Task: estimate the PBEsol result for gamma-dicalcium silicate (biaxially strained by +2% in the (100) plane).
Answer: longest Si bond length in the first coordination shell 1.668 Å and strain perpendicular to the (100) plane -2.053 %

Task: estimate the PBE+D3(BJ) result for 1T-hafnium disulfide (uniaxial strain ∥ [11̄00]: -1%).
Answer: calculated smallest valence-to-conduction band gap at the same k-point 1.777 eV

Q: What does PBE give for LuGa2AlO6 in R3?
A: The directional harmonic mean hole mass ⟨1/m_h*⟩⁻¹ is 2.401 m_e, the polycrystalline shear modulus in the Voigt-Reuss-Hill approximation is 80.53 GPa, the Young's modulus (Voigt–Reuss–Hill average) is 209.6 GPa, the C11 is 328.4 GPa and the C12 is 155.0 GPa.

Q: What does PET-OMat-S (machine-learned potential) give for orthorhombic CoFe in Imma?
A: The E_f is -0.04 eV/atom.

Task: estimate the PBE result for trigonal ZnMn₃S₄ in P3̄m1 (pressure: 1.5 GPa).
Answer: volume 16.3 Å^3/atom

Q: What does PBE give for monoclinic TaNb₃As₂Sb₂ in Cm?
A: The calculated electronic band gap is 0.00 eV.

Task: estimate the PBEsol+U result for a sheet of CuF2 (-1.2% biaxial strain in its plane).
Answer: directional harmonic mean hole mass ⟨1/m_h*⟩⁻¹ 2.022 m_e and maximum site-projected spin moment 0.790 μ_B

Task: estimate the HSE06@PBE result for rhombohedral Mg₂GeSiO₆ in R3.
Answer: calculated smallest valence-to-conduction band gap at the same k-point 6.646 eV

Q: What does PBEsol give for monoclinic Pb₄IBr₇ in Cm?
A: The directional harmonic mean hole mass ⟨1/m_h*⟩⁻¹ is 0.959 m_e.

Q: What does MACE-MPA-0 (machine-learned potential) give for tetragonal Mn₆ZnSnC₂ in P4/mmm (uniaxial strain ∥ [100]: +1.2%)?
A: The volume is 12.0 Å^3/atom.

Q: What does PBE+D3(BJ) give for hexagonal PtSSe in P6₃mc?
A: The volume is 18.7 Å^3/atom.

Task: estimate the MEAM (force field) result for rhombohedral PdNi in R3̄m (biaxially strained by +2% in the (0001) plane).
Answer: energy relative to the unstrained structure 9.901 meV per atom and mean in-plane stress (negative in compression) 5.647 GPa

Q: What does PBEsol give for tetragonal TiNbRu₂ in P4/mmm?
A: The C13 is 204.2 GPa, the C33 is 334.2 GPa and the C44 is 86.74 GPa.

Q: What does PBE+D3(BJ) give for hexagonal NbSnS₂Se₂ in P6̄m2 (pressure: 6 GPa)?
A: The volume is 19.3 Å^3/atom.

Q: What does r²SCAN give for zinc-blende gallium phosphide in F4̄3m?
A: The volume is 20.6 Å^3/atom.
In experiments on GaP (F-43m), the volume is 20.24 Å³/atom (diffraction).

Task: estimate the PBEsol result for HfZr3O8 in Pmm2 (-1% biaxial strain in the (100) plane).
Answer: energy relative to the unstrained structure 2.418 meV per atom and mean in-plane stress (negative in compression) -3.205 GPa

Task: estimate the PBEsol result for orthorhombic HfNbTi₂O₈ in Pmmm (biaxially strained by -3.6% in the (001) plane).
Answer: electronic DOS in a window of about ±0.4 eV centered on the Fermi energy 0.339 states/eV per atom, energy relative to the unstrained structure 60.31 meV per atom and mean in-plane stress (negative in compression) -25.38 GPa

Task: estimate the PBE result for cinnabar-type cadmium telluride (biaxially strained by -0.75% in the (0001) plane) (remark: doubtful: the gap is so narrow that the bands may be crossed or inverted).
Answer: calculated electronic band gap 0.05 eV
In the lab, unstrained CdTe (F-43m) shows a band gap of 1.4 eV (298 K, direct).

Q: What does PBE give for B2 cobalt aluminide?
A: The ρ is 6.118 g/cm^3 and the mean NN distance is 2.474 Å.
When CoAl (Pm-3m) is measured, the density is 6.14 g/cm³ (B2, from lattice parameters).

Task: estimate the PBE+D3 result for trigonal Zn₂SeTe in P3m1 (biaxially strained by -1% in the (112̄0) plane).
Answer: softest optical mode frequency at q = 0 (negative if unstable) 31.79 cm⁻¹

Task: estimate the GLLB-SC result for gamma-TaNO.
Answer: calculated smallest valence-to-conduction band gap at the same k-point 4.249 eV
Experiment gives it a smallest direct gap of 2.59 eV (powder, optical).

Task: estimate the PBEsol result for monoclinic Mg₃Al₂N₄ in C2/c (biaxially strained by -0.75% in the (010) plane).
Answer: longest N bond length in the first coordination shell 2.310 Å and strain perpendicular to the (010) plane 0.689 %

Q: What does PBEsol give for tetragonal W₃MoO₁₂ in P4mm (biaxially strained by -2% in the (001) plane)?
A: The a is 5.214 Å, the lattice parameter c is 8.048 Å, the ρ is 6.371 g/cm^3, the mean NN distance is 1.807 Å, the shortest center-to-vertex distance in the W coordination polyhedron is 1.742 Å and the longest W bond length in the first coordination shell is 1.880 Å.

Task: estimate the PBE+D3(BJ) result for trigonal VSnSe₄ in P3̄m1.
Answer: volume 22.4 Å^3/atom